Calculated properties

According to r2SCAN, Fe3IrAl4 (space group Pmmm) has an energy of formation of -0.40 eV per atom. According to HSE06, MnCoCa3O6 (space group C2/c) has a computed least direct gap of 3.60 eV. Experimentally, MnCoCa3O6 (R-3c) has a band gap of 1.73 eV (film, UV-visible absorption). At the r2SCAN level, Ir2Nb3Ta3 (space group Pmm2) (remark: metallic, and in good metals electrons carry most of the heat) shows an electronic thermal conductivity by Wiedemann Franz at 300 K of 33 W/(m K), a bulk over shear modulus of 2.00, a longitudinal sound speed of 5.29 km/s, a transverse sound speed of 2.89 km/s, a mean sound speed of 3.23 km/s, a Debye temperature of 374 K and a minimum lattice thermal conductivity of 0.93 W/(m K). At the r2SCAN level, LaNb2N4 (space group Cmcm) shows a volume of 12.5 Å³ per atom. At the r2SCAN level, TiTa2Nb (space group F-43m) shows a reflectance (450 nm) of 47 %, a reflectance (550 nm) of 44 %, a reflectance (633 nm) of 49 % and a reflectance (650 nm) of 52 %. According to r2SCAN, Ga2Mg13 (space group P-1) has a nearest neighbours (Mg–Ga) of 2.71 Å and a nearest neighbours (Mg–Mg) of 2.96 Å. At the HSE06 level, CeZrF7 (space group P21) shows a sizes of the largest moments within atomic spheres (Ce) of 0.94 μB. At the r2SCAN level, CuAgO2 (space group P6_3/mmc) shows an electron mass (in the ab plane) of 0.66 m_e and an electron mass (along c) of 1.8 m_e. According to r2SCAN, SnCdLi2 (space group Fm-3m) has an interband ε2 (0.5 eV) of 39, an interband ε2 (0.75 eV) of 11, an interband ε2 (1 eV) of 4.9, an interband ε2 (1.25 eV) of 16, an interband ε2 (1.5 eV) of 15 and an interband ε2 (2 eV) of 48. According to r2SCAN+rVV10, PbRb2SeS2 (space group P-1) has a field gradient Vzz (Pb) of -29.0 ×10²¹ V/m², a field gradient's asymmetry (Pb) of 0.98, a field gradient Vzz (Se) of 48.1 ×10²¹ V/m² and a field gradient's asymmetry (Se) of 0.07. According to r2SCAN+U, HfFeSr2O6 (space group Fm-3m) has an interband ε2 (0.5 eV) of 18, an interband ε2 (0.75 eV) of 11, an interband ε2 (1 eV) of 0.81, an interband ε2 (1.25 eV) of 0.51, an interband ε2 (1.5 eV) of 0.89 and an interband ε2 (2 eV) of 1.0. According to r2SCAN, MgWO4 (magnesium tungstate) (space group I4_1/amd) has a gap slope with pressure of -13.0 meV/GPa, a computed gap slope with log volume of 1.21 eV, a computed least direct gap slope with log volume of 1.21 eV and a hydrostatic bulk modulus of 93.0 GPa. Measurements on MgWO4 (P2/c) find a bulk modulus of 144 GPa (single crystal, high-pressure single-crystal diffraction of Macavei and Schulz). Measurements on MgWO4 (wolframite, P2/c) find a pressure slope of the gap of 13 meV/GPa (single crystal, direct gap, approximate slope, up to 10 GPa, optical absorption). According to r2SCAN, GaNi9Zr2 (space group P4/mmm) has a mean Bader charge (Zr) of 1.57 e, a mean Bader charge (Ni) of -0.40 e and a mean Bader charge (Ga) of 0.43 e. According to r2SCAN, Y4InN3 (space group P63/mmc) has a mean Bader basin volume (Y) of 14.5 Å³, a mean Bader basin volume (In) of 35.7 Å³ and a mean Bader basin volume (N) of 16.5 Å³. According to r2SCAN, CoMn3Ti4 (space group P4/mmm) has a plasma frequency of 3.66 eV, a rms Fermi velocity of 3.25 ×10⁵ m/s, a resistivity times mean free path of 13.1 ×10⁻¹⁶ Ω m², a lowest plasma frequency of 2.69 eV, a highest plasma frequency of 4.06 eV and a resistivity times mean free path along best axis of 10.3 ×10⁻¹⁶ Ω m². At the r2SCAN level, Au2IrCa5 (space group Pbam) shows an electrons per atom (filled shells, Ir 5d) of 9.0, a band centre from the Fermi level (filled shells, Ir 5d) of -1.81 eV, an electrons per atom (filled shells, Au 5d) of 9.9 and a band centre from the Fermi level (filled shells, Au 5d) of -4.71 eV.